Simulation summary

| crystal | space group | experiment | theory | result |
|---|---|---|---|---|
| Hg2Hf7O16 | R-3 | - | hybrid DFT (HSE06) | theoretical direct gap Eg^dir 3.34 eV; theoretical fundamental gap including spin–orbit effects 3.17 eV |
| TaSbO4 | Pna21 | band gap 3.7 eV (powder, diffuse reflectance) | r²SCAN+rVV10 | theoretical direct gap Eg^dir 3.41 eV |
| Cs2SnO3 | C2/m | - | DFT (r2SCAN) | theoretical direct gap Eg^dir 3.15 eV |
| MgP4Te | Pmn21 | - | hybrid DFT (HSE06) | theoretical direct gap Eg^dir 0.45 eV; theoretical fundamental gap including spin–orbit effects 0.36 eV |
| Bi2TiO5 | Cmc2_1 | - | hybrid DFT (HSE06) | theoretical direct gap Eg^dir 3.90 eV; theoretical density 7.06 g/cc; energy above the lowest-energy combination of other phases -8 meV/atom |
| TaNS | R-3m | - | hybrid DFT (HSE06) | theoretical direct gap Eg^dir 1.56 eV; theoretical fundamental gap including spin–orbit effects 1.46 eV; theoretical density 7.29 g/cc; energy above the lowest-energy combination of other phases -48 meV/atom |
| CrO3 | Pnma | CrO3 (Ama2): band gap 2.0 eV | hybrid DFT (HSE06) | theoretical direct gap Eg^dir 3.54 eV |
| BeAl2SiO6 | P-1 | - | hybrid DFT (HSE06) | theoretical direct gap Eg^dir 7.36 eV |
| ZnRuO4 | P2/c | - | hybrid DFT (HSE06) | theoretical direct gap Eg^dir 1.28 eV |
| delafossite CuGaO2 | R-3m | band gap 2.55 eV (powder, optical absorption), density 6.034 g/cm³ (X-ray); CuGaO2 (Pna21): band gap 1.47 eV (powder, diffuse reflectance absorption edge) | hybrid DFT (HSE06) | theoretical direct gap Eg^dir 3.80 eV; theoretical fundamental gap including spin–orbit effects 2.42 eV; theoretical density 6.25 g/cc; energy above the lowest-energy combination of other phases -20 meV/atom |
| Mg2AsN3 | Cmc2_1 | - | hybrid DFT (HSE06) | theoretical direct gap Eg^dir 4.22 eV; theoretical fundamental gap including spin–orbit effects 4.10 eV |
| MgZnGe2As4 | P222_1 | - | hybrid DFT (HSE06) | theoretical direct gap Eg^dir 1.24 eV |
| CaO2 | I4/mmm | density 3.23 g/cm³ | r²SCANh | theoretical direct gap Eg^dir 4.62 eV; theoretical density 3.35 g/cc; energy above the lowest-energy combination of other phases 85 meV/atom |
| MoI3 | Pmmn | - | hybrid DFT (HSE06) | theoretical direct gap Eg^dir 2.65 eV; theoretical fundamental gap including spin–orbit effects 2.46 eV |
| TaOI2Br | C2/m | - | HSE06+D3 | theoretical direct gap Eg^dir 1.98 eV; theoretical density 6.28 g/cc; energy above the lowest-energy combination of other phases 8 meV/atom |
| MgCdTeSe | R3m | - | hybrid DFT (HSE06) | theoretical direct gap Eg^dir 1.83 eV |
| ZnGa2SiSb4 | I-4 | - | hybrid DFT (HSE06) | theoretical direct gap Eg^dir 0.74 eV |
| KCuSn2Te3 | P6_3mc | - | HSEsol | theoretical direct gap Eg^dir 1.01 eV; theoretical fundamental gap including spin–orbit effects 0.81 eV; theoretical density 5.64 g/cc; energy above the lowest-energy combination of other phases 22 meV/atom |
| chalcopyrite CuInTe2 | - | band gap 0.95 eV (chalcopyrite, 298 K), band gap 0.95 eV, density 6.1 g/cm³ (chalcopyrite) | HSE06+D3 | theoretical direct gap Eg^dir 1.21 eV; theoretical fundamental gap including spin–orbit effects 0.96 eV; theoretical density 6.21 g/cc; energy above the lowest-energy combination of other phases -36 meV/atom |
| Hf2Ti3GeO12 | Cmm2 | - | hybrid DFT (HSE06) | theoretical direct gap Eg^dir 3.77 eV |
| Li5CuBi2 | P-4m2 | - | hybrid DFT (HSE06) | theoretical direct gap Eg^dir 0.73 eV |
| ordered Mg0.5Zn0.5Br2 | P2/m | - | hybrid DFT (HSE06) | theoretical direct gap Eg^dir 4.76 eV |
| Ni2TiO4 | Fd-3m | - | r²SCAN+U+rVV10 | theoretical direct gap Eg^dir 3.60 eV |
| Li2MgGeTe4 | I-4 | - | hybrid DFT (HSE06) | theoretical direct gap Eg^dir 2.14 eV |
| Na6LaSb3 | Immm | - | hybrid DFT (HSE06) | theoretical direct gap Eg^dir 1.03 eV; theoretical density 3.73 g/cc; energy above the lowest-energy combination of other phases 74 meV/atom |
| Li2Ti4O9 | P3c1 | - | hybrid DFT (HSE06) | theoretical direct gap Eg^dir 4.68 eV; theoretical density 3.92 g/cc; energy above the lowest-energy combination of other phases 22 meV/atom |
| Be3PdTe4 | P-4m2 | - | hybrid DFT (HSE06) | theoretical direct gap Eg^dir 1.98 eV |
| CdZnGa3As3S2 | Cmc2_1 | - | hybrid DFT (HSE06) | theoretical direct gap Eg^dir 1.37 eV |
| Bi2PTe3IBr2 | P31m | - | hybrid DFT (HSE06) | theoretical direct gap Eg^dir 1.39 eV |
| GeS | Cmcm | GeS (Pnma): smallest direct gap 1.7 eV (single crystal, 20 K, photoreflectance), band gap 1.8 eV (300 K) | hybrid DFT (HSE06) | theoretical direct gap Eg^dir 1.15 eV; theoretical fundamental gap including spin–orbit effects 0.90 eV |
| LiIn5S8 | F-43m | - | hybrid DFT (HSE06) | theoretical direct gap Eg^dir 1.68 eV; theoretical density 4.42 g/cc; energy above the lowest-energy combination of other phases -3 meV/atom |
| CdGa2SnN4 | Pmn2_1 | - | DFT (r2SCAN) | theoretical direct gap Eg^dir 0.82 eV |